First-principles data

AlGaCu2Te4 (I-4) by PET-MAD-S 1.6 (machine-learned potential) => volume 27 Å³ per atom
In2TlP3 (P3m1), +1.5% uniaxial strain along [1-100] by SevenNet-l3i5 (machine-learned potential) => volume 27 Å³ per atom
InGaZnO4 (R3m), +2% uniaxial strain along [11-20] by PBEsol => volume 12 Å³ per atom
orthorhombic SiS2 (Ibam) by PBEsol+D3 => volume 22 Å³ per atom [experiment: volume = 24.65 Å³/atom (diffraction)]
NiPd2PtSi4 (Pm) by MACE-MPA-0 (machine-learned potential) => volume 14 Å³ per atom
Al2GaPAs2 (I-4m2), at 2 GPa by r²SCAN => volume 22 Å³ per atom
Ta2SrBa3O9 (P-3m1), +1.6% biaxial strain in the (11-20) plane by PBEsol => volume 16 Å³ per atom [experiment: unstrained Ta2SrBa3O9 (P63/mmc): volume = 16.34 Å³/atom (diffraction)]
NbCrN2 (P3m1) by PBE => volume 12 Å³ per atom